Simulation summary

crystal; space group; case; method; remark; result; measured
Sc2Ge2Se5; P-3m1; -; rVV10; -; average electron effective mass 0.24 m_0; -
TiWO5; I4mm; -; r2SCAN; -; theoretical smallest valence-to-conduction band gap at the same k-point 0.984 eV; -
MgCo4O5; I-4m2; -; PET-OMat-S (machine-learned potential); -; cell volume per atom 12.3 A^3/atom; -
rutile stannic oxide; P42/mnm; -0.8% (001) biaxial strain; PBE; -; cell volume per atom 12.4 A^3/atom; unstrained SnO2 (P42/mnm): volume = 11.91 Å³/atom (diffraction)
Ta3Nb3C4N2; Pm; -; PBEsol; -; density of electronic states g(E) within roughly 0.4 eV on either side of the Fermi level 0.438 states/eV per atom; -
ZrMoN2; P-6m2; uniaxially strained by +1% along [1-100]; PET-OMAD-S (machine-learned potential); -; cell volume per atom 10.7 A^3/atom; -
Hf2Ta3WC6; Cm; -; optB88-vdW; doubtful: it includes the strain energy of another functional's geometry; formation energy -0.73 eV per atom; -
YSc2AlN4; I-4m2; -0.75% biaxial strain in the (001) plane; PBEsol; -; "unit-cell edge length a 4.510 Å; c-axis length 8.941 Å; calculated density 4.782 g cm⁻³; mean nearest-neighbor separation 2.179 Å; minimum first-shell coordination distance d_min of Sc 2.165 Å; longest Sc–neighbour distance in the first coordination sphere 2.329 Å"; -
W3VSe8; P3m1; -; PBE+D3(BJ); -; "density of electronic states g(E) within roughly 0.4 eV on either side of the Fermi level 0.182 states/eV per atom; spin polarization near E_F -22.40 %; largest single-site spin moment (m_max) 0.812 Bohr magnetons"; -
HfNb3WC5; R3m; -; r2SCAN; -; theoretical band-gap energy 0.00 eV; -
Pt3Hg; Pm-3m; +1.6% (111) biaxial strain, out-of-plane dimension fixed; WC; -; "density of electronic states g(E) within roughly 0.2 eV on either side of the Fermi level 1.048 states/eV per atom; avg. Fermi velocity v_F 3.669 10⁵ m/s"; -
CuAu-I-type Ga2SbAs; -; -; PBE; -; formation energy -0.23 eV per atom; -
cubic SrTiO3; Pm-3m; -; RPBE; -; theoretical smallest valence-to-conduction band gap at the same k-point 2.167 eV; smallest direct gap = 3.75 eV (perovskite, ellipsometry)
CsCdSb; P4/nmm; -; PBEsol; -; formation energy -0.41 eV per atom; -
Ge2SiC; P-4m2; +2% (100) biaxial strain; r2SCAN; -; "density of electronic states g(E) within roughly 0.2 eV on either side of the Fermi level 0.058 states/eV per atom; E_strain 10.19 meV atom⁻¹; average in-plane normal stress (+ tensile, − compressive) 4.904 GPa"; -
Ga3Te2S; P-3m1; ordered, space group P-3m1, 17% unlike pairs; WC; -; density of electronic states g(E) within roughly 0.4 eV on either side of the Fermi level 0.377 states/eV per atom; -
WCrO6; P4/mmm; -3% (001) biaxial strain, out-of-plane dimension fixed; WC; -; net magnetization 0.02 μB/atom; -
Ga5P3As2; R3m; -; r2SCAN; -; theoretical band-gap energy 1.32 eV; GaAs0.4P0.6 (alloy, F-43m): band gap = 2.1 eV (300 K)
Cs2FeAs2O7; Cc; -; PBE+U; -; net magnetization 0.00 μB/atom; -
NbMo2CN2; P3m1; +4.5% shear deformation between [0001] and [11-20]; optB88-vdW; -; density of electronic states g(E) within roughly 0.2 eV on either side of the Fermi level 0.323 states/eV per atom; -
In8P3NAs4; R3m; -; MACE-MPA-0 (machine-learned potential); -; formation energy -0.14 eV per atom; -
Fe2RuNi; R-3m; -; SevenNet-0 (machine-learned potential); -; "elastic stiffness c44 12.95 GPa; Poisson's ratio (Voigt–Reuss–Hill average) 0.389"; -
W2SeTe3; P3m1; -2.4% (0001) biaxial strain; PBE+D3(BJ); without LO-TO splitting; highest Γ-point phonon frequency 280 cm⁻¹; -
La2ScAlO6; I4/m; +2% uniaxial strain along [100]; MACE-MPA-0 (machine-learned potential); -; cell volume per atom 12.3 A^3/atom; -
PbCu2O2; I41/amd; -; SevenNet-l3i5 (machine-learned potential); -; formation energy -0.64 eV per atom; -
NiIn2SnO6; P-6m2; +2.4% (0001) biaxial strain; PET-OMat-S (machine-learned potential); -; cell volume per atom 13.4 A^3/atom; -
KLaTi2O6; Pmm2; +5.4% shear deformation between [001] and [010]; PET-MAD-S 1.6 (machine-learned potential); -; "E_strain 11.02 meV atom⁻¹; shearing stress 5.473 GPa"; -
CoNi2Cu3Sn2; Pm; uniaxially strained by +3% along [100]; MACE-MPA-0 (machine-learned potential); -; cell volume per atom 13.6 A^3/atom; -
TaNbV2O10; P4; -; PBEsol; doubtful; average electron effective mass 0.93 m_0; -
zinc-blende indium(III) phosphide; -; +1.2% (110) biaxial strain; PBE; -; theoretical smallest valence-to-conduction band gap at the same k-point 0.308 eV; unstrained InP (cubic (-43m), F-43m): band gap = 1.35 eV
fcc elemental silver; -; -; PBE; -; cell volume per atom 17.8 A^3/atom; volume = 17.05 Å³/atom (293 K, diffraction)
V3Re; P4/mmm; at the lattice parameters of Mo3Re; LDA (VWN); -; "density of electronic states g(E) within roughly 0.2 eV on either side of the Fermi level 1.318 states/eV per atom; avg. Fermi velocity v_F 3.289 10⁵ m/s"; -